First-principles data

| Formula | Space group | System | observed | Functional | Result |
|---|---|---|---|---|---|
| Zr₂MnFe₃ | R-3m | - | - | r2SCAN meta-GGA | net magnetic moment 1.2 μB per atom |
| scandium bismuthide (ScBi) | P6₃/mmc | no spin | - | r2SCAN meta-GGA | formation energy -0.8 eV per atom |
| ordered BiI₁.₅Cl₁.₅ | C2/c | - | - | r2SCAN+rVV10 | net magnetic moment 0.0 μB per atom |
| beta-barium hexafluorozirconate | - | - | volume = 15.02 Å³/atom (293 K, diffraction) | DFT (PBE) | volume 16 Å³ per atom |
| Rb₂MgH₄ | Pnma | - | - | DD-RSH-CAM with spin-orbit coupling | calculated band gap 6.9 eV |
| KPbFe2O3F3 | R32 | - | - | r2SCAN+U | volume 13 Å³ per atom |
| HgZn₂Cl₆ | C2/m | gap: HSE06, wavelength: 589, thickness: 500 | - | an independent-particle absorption spectrum (r2SCAN+rVV10, shifted to HSE06's gap) | calculated height of the onset of absorption above the band gap 0.45 eV; spread of the onset of absorption between polarisations 0.18 eV; absorption coefficient at 589 nm 0.00 per μm; limiting solar efficiency of a film 500 nm thick 0.0 %; refractive index at 589 nm 1.93; birefringence at 589 nm 0.123 |
| Ba₂VMoO₆ | I4/mmm | - | - | r2SCAN+U | largest atomic moment 1.43 μB; magnetisation 0.00 T; lead of parallel spins over the best other order -19 meV per magnetic atom |
| NaMnP | P4/nmm | - | density = 3.13 g/cm³ (Cu2Sb type, measured density) | r2SCAN meta-GGA | density 3.22 g/cm³; energy above competing phases -161 meV/atom; cohesive energy 3.28 eV/atom |
| Na₄Mn₃Si₂O₉ | P-62m | - | - | r2SCAN+U | magnetisation with spins free to turn 0.00 T; lead of the lowest order, collinear or not, over parallel spins 114 meV per magnetic atom |
| antiperovskite Eu₃SnO | - | - | - | r2SCAN meta-GGA | net magnetic moment 4.2 μB per atom |
| LaTe | P63/mmc | - | - | r2SCAN+rVV10 | net magnetic moment 0.0 μB per atom |
| SrRhP | P6₃/mmc | - | - | r2SCAN+rVV10 | formation energy -1.0 eV per atom |
| (SOCl₂)₂(Cl₂) | P-1 | - | - | r2SCAN+D4 | volume 26 Å³ per atom |
| CsLuCd₃Te₅ | P3m1 | - | - | r2SCAN meta-GGA | net magnetic moment 0.0 μB per atom |
| Mn₂FeTe₃ | Pmmn | - | - | HSE06 hybrid DFT | calculated band gap 2.1 eV |
| FeRhO3 | R-3 | - | - | r2SCAN+U | calculated least direct gap 1.26 eV |
| ThPt2Si2 | P4/nmm | - | - | r2SCAN meta-GGA | shear modulus 72 GPa; Young's modulus 192 GPa |
| NaV₄O₅ | Cm | - | - | r2SCAN+U | volume 10 Å³ per atom |
| yttrium iodide (YI₃) | P6₃/mmc | - | - | HSE06+D3 | net magnetic moment 0.0 μB per atom |
| Sr₂CaGeH₂ | Cmcm | - | - | r2SCANh | formation energy -0.6 eV per atom |
| Tl₃HgCl₅ | Fm-3m | - | - | r2SCAN+rVV10 | calculated band gap 2.9 eV |
| ScSBr | P3m1 | - | - | r2SCAN+rVV10 | formation energy -2.1 eV per atom |
| Na₃MnThCl₉ | P321 | - | - | r2SCAN+U+rVV10 | formation energy -2.1 eV per atom |
| BiAsPoS₂ | P2₁/c | - | - | r2SCAN meta-GGA | calculated least direct gap 1.35 eV |
| Tl₂TeBr₆ | I4/m | - | Tl2TeBr6 (P4/mnc): volume = 33.10 Å³/atom (diffraction) | r2SCAN meta-GGA | volume 34 Å³ per atom |
| kalsilite (KAlSiO₄) | P6₃ | - | - | r2SCAN0 | calculated band gap 7.5 eV |
| CaMoF₆ | Fm-3m | - | - | r2SCAN+U | formation energy -3.3 eV per atom |
| SrZrN₂ | R-3m | - | - | r2SCAN meta-GGA | energy given off on taking up O2 8.16 eV per molecule; mass that the first step takes up as O2 5.8 % |
| Ti₄FeCd | P4/mmm | - | - | r2SCAN meta-GGA | density 6.18 g/cm³; energy above competing phases 31 meV/atom; cohesive energy 4.17 eV/atom; states at Fermi level 0.69 per eV per atom |
| GdU₄N₅ | P2₁/m | - | - | r2SCAN meta-GGA | density 13.17 g/cm³; energy above competing phases 13 meV/atom; cohesive energy 6.54 eV/atom; states at Fermi level 0.58 per eV per atom |
| CaPdPb | Pnma | - | - | r2SCAN meta-GGA | density 8.22 g/cm³; energy above competing phases -43 meV/atom; cohesive energy 3.70 eV/atom; states at Fermi level 0.42 per eV per atom |